DFT results

DFT-PBEsol run on rhombohedral As10 Cs3 Ga13 in R-3 finished: volume = 24 Å³ per atom
HSE06+D3 run on monoclinic Cd1 Cl1 H1 O1 Se3 Zn3 in P2_1/m finished: net magnetic moment = 0.0 μB per atom
r2SCAN+rVV10 run on BaBi2Te2O12 in P-3, (0001) surface finished: semilocal ionisation energy = 9.25 eV, semilocal electron affinity = 7.40 eV
DFT-r2SCAN run on tetragonal Ca2 Ge1 N2 in P4_2/mbc finished: shear modulus = 60 GPa, Young's modulus = 146 GPa
r2SCAN+rVV10 run on cubic Gd3 O1 Zn1(110) slab in Pm-3m finished: surface energy = 1.2 J/m²
DFT-r2SCAN run on rhombohedral Cu1 Te1 in R-3m finished: formation energy = 0.0 eV per atom [experiment: Cu1 Te1 (Pmmn): formation enthalpy -23.5 kJ/mol (give or take 0.016, at 298 K, from the electromotive force of cells)]
r2SCAN+U run on monoclinic Mn1 O4 Ti1 in P2/c finished: density = 4.75 g/cm³, energy above competing phases = 28 meV/atom
DFT-r2SCAN run on orthorhombic Al8 Mo1 W3 in C222 finished: formation energy = -0.1 eV per atom
DFT-r2SCAN run on NiAg6Au17 in Immm finished: states at Fermi level = 0.28 per eV per atom
DFT-r2SCAN run on hexagonal Ba7 Cl2 F12 in P-6 finished: bulk modulus = 58 GPa
DFT-r2SCAN run on hexagonal Al1 C1 Pa2 in P6_3/mmc finished: shear modulus = 29 GPa, Young's modulus = 78 GPa
r2SCAN+D4 run on monoclinic Bi2 Cd1 O4 in C2/m finished: formation energy = -1.3 eV per atom
DFT-r2SCAN run on orthorhombic Al1 Ge1 Hf1 Zn1(101) slab in Pmmm finished: surface energy = 1.1 J/m²
r2SCAN with spin-orbit coupling, by independent particles and with the shift to HSE06's gap, at long wavelengths run on triclinic Cs4 Ni2 S1 Te5 in P1, gap: HSE06, wavelength: 589, thickness: 500 finished: long-wave refractive index by independent particles with spin-orbit coupling = 2.67, long-wave birefringence by independent particles with spin-orbit coupling = 1.21
DFT-r2SCAN run on orthorhombic Al1 Co1 Y2 in Pnma finished: largest atomic moment = 1.05 μB, magnetisation = 0.00 T, size of the spin polarisation at Fermi level = 0.00 %, lead of parallel spins over the best other order = -30 meV per magnetic atom
DFT-r2SCAN run on trigonal As2 Ca1 O6(10-12) slab in P-31m finished: surface energy = 0.9 J/m²
r2SCAN+rVV10 run on SnH6C2P2O6 in R-3 finished: barrier to sliding = 1.11 meV/Å², barrier to sliding, at the harder gap if there are two = 1.11 meV/Å²
DFT-r2SCAN run on monoclinic Cu1 Li1 O2 in C2/m finished: bulk modulus = 92 GPa
DFT-r2SCAN run on rhombohedral Rh7 Ru5 in R-3m finished: net magnetic moment = 0.0 μB per atom
HSE06+D3 run on triclinic S30 W7 in P1 finished: calculated least direct gap = 2.65 eV, calculated band gap with spin-orbit coupling = 2.30 eV, density = 4.71 g/cm³, energy above competing phases = 46 meV/atom
DFT-r2SCAN run on monoclinic Cr1 Fe2 Pd4 in C2/m finished: density = 9.86 g/cm³, energy above competing phases = 11 meV/atom, cohesive energy = 4.31 eV/atom, states at Fermi level = 0.62 per eV per atom
DFT-PBEsol run on monoclinic Ca2 Ge4 Ti3 in P2_1/c finished: volume = 19 Å³ per atom
DFT-HSE06 run on monoclinic Bi1 Na1 Ni1 O6 W1 in P2_1 finished: volume = 12 Å³ per atom
r2SCAN+rVV10 run on orthorhombic Ac2 O3(013) slab in Pnma finished: surface energy = 1.0 J/m²
DFT-r2SCAN run on trigonal C10 Ga3 Sn1 Ta14 Tl1(0001) slab in P3m1 finished: surface energy = 0.3 J/m²
DFT-r2SCAN run on rhombohedral Ac1 Si3(10-11) slab in R-3m finished: surface energy = 0.7 J/m²
DFT-r2SCAN run on orthorhombic Be1 H4 Mg1 in Pnma finished: density = 1.14 g/cm³, energy above competing phases = 13 meV/atom, cohesive energy = 2.64 eV/atom
DFT-r2SCAN run on tetragonal Rh2 Te1 Zn1(101) slab in I4/mmm finished: work function = 4.6 eV
DFT-r2SCAN run on hexagonal Ca2 O4 Pt1 in P-62m finished: bulk modulus = 141 GPa
DFT-r2SCAN run on trigonal Hf1 P2 Zn1 in P3m1 finished: formation energy = -0.8 eV per atom
a calculation of effective masses (r2SCAN on HSE06's structure, without spin-orbit coupling) run on tetragonal K6 O13 Ta4 in P4/mmm finished: density-of-states mass of the electrons = 1.23 mₑ, density-of-states mass of the holes = 2.74 mₑ, mean hole mass = 2.15 mₑ, electrons' least distance to the next band, among the states near their edge = 2.00 eV, electron mass in the lightest direction = 0.89 mₑ, electron mass in the heaviest direction = 17.18 mₑ
DFT-r2SCAN run on cubic Rh1 Sn15 Sr32 in Im-3m (remark: the magnetic order is undecided) finished: largest atomic moment = 0.11 μB, magnetisation = 0.01 T, size of the spin polarisation at Fermi level = 90 %